Calculations on W2RuCo2Si4 in P3m1, #156 with optB86b-vdW yield a calculated smallest direct gap of 0.774 eV. Calculations on Sr6AsP2At3 in C2/m, #12 with PBEsol yield a calculated smallest direct gap of 1.535 eV. With LDA, we obtain for Pb2CdO2I2 in C2/m a calculated smallest direct gap of 2.195 eV. With HSE06, we obtain for YScC3N6 in Cm, #8 a calculated smallest direct gap of 3.483 eV and a median energy of the optical transitions of 7.835 eV. As measured, Sb2SeTe2 (R-3m) has a band gap of 0.34 eV (296 K, optical transmission). Calculations on Sb2SeTe2 in R3m, #160 with BEEF-vdW yield a calculated smallest direct gap of 0.277 eV. With HSE06+D3, we obtain for CCl3F3Si in C2/m, #12 (+0.8% strain applied along the [100] axis) a calculated smallest direct gap of 7.934 eV. Calculations on AgHgSI in Pmma with evGW0@r²SCAN yield a calculated smallest direct gap of 2.544 eV. With HSE06, we obtain for AuTlI4 in C2/m, #12 a calculated smallest direct gap of 1.013 eV. With HSE06+D3, we obtain for C2H6N10O2 in P-1, #2 (-1% (001) biaxial strain) a calculated smallest direct gap of 4.710 eV, an energy relative to the unstrained cell of 0.698 meV/atom and a mean in-plane stress, positive in tension of -0.629 GPa. Calculations on Cd2ZnSSe2 in Cmc2_1, #36 (+1.2% strain applied along the [100] axis) with vdW-DF-cx yield a calculated smallest direct gap of 1.052 eV. Calculations on SrW2Se6 in C2/m, #12 with r2SCAN yield a calculated smallest direct gap of 0.631 eV. With HISS, we obtain for TiW3S4Se4 in P3m1, #156 (remark: doubtful) a calculated smallest direct gap of 1.705 eV. In the lab, BaSi2 (Pnma) shows a smallest direct gap of 1.39 eV (film, 500 nm, 295 K, direct absorption edge from photocurrent spectrum). With PBEsol, we obtain for orthorhombic barium disilicide (-0.75% (010) biaxial strain) a calculated smallest direct gap of 0.681 eV. With sX-LDA, we obtain for calcium hexafluorosilicate in R-3, #148 a calculated smallest direct gap of 10.37 eV and a median energy of the optical transitions of 19.98 eV. Calculations on Ba3ZrTi2O9 in Pmm2, #25 (pressurized to 3 GPa) with HSE06 yield a calculated smallest direct gap of 3.964 eV. Calculations on BeCd3SeTe3 in Amm2 with PBEsol yield a calculated smallest direct gap of 0.863 eV. Calculations on Sr3CaO12 in C2, #5 (+3.6% shear, axes [010] and [001]) with HSE06 yield a calculated smallest direct gap of 4.540 eV and a hole mass (harmonic mean over directions) of 2.183 m_e. Calculations on Cd2GeO4 in I4/mmm (on the lattice of Pb2GeO4) with LAK (remark: doubtful: the gap is so narrow that the bands may be crossed or inverted) yield a calculated smallest direct gap of 0.955 eV. With TPSS, we obtain for Ge2Sn2TeSSe2 in Cm, #8 a calculated smallest direct gap of 0.578 eV. Calculations on MgTiN2 in R-3m, #166 with HSE06 yield a calculated smallest direct gap of 2.593 eV and a hole mass (harmonic mean over directions) of 0.403 m_e. Calculations on lithiotantite (LiTa3O8) with HSE06 yield a calculated smallest direct gap of 5.260 eV. As measured, AgCd2GaS4 (Pmn21) has a band gap of 2.15 eV (300 K). With SCAN0, we obtain for AgCd2GaS4 in I-42m a calculated smallest direct gap of 2.962 eV. Calculations on PbFCl-type yttrium fluorosulfide with GW (G0W0 from HSE06) yield a calculated smallest direct gap of 3.004 eV and a median energy of the optical transitions of 8.090 eV. Calculations on Te2Se in P6_3mc, #186 ([0001] axis strained by +3%, remaining dimensions unchanged) with r²SCAN+rVV10 yield a calculated smallest direct gap of 0.719 eV.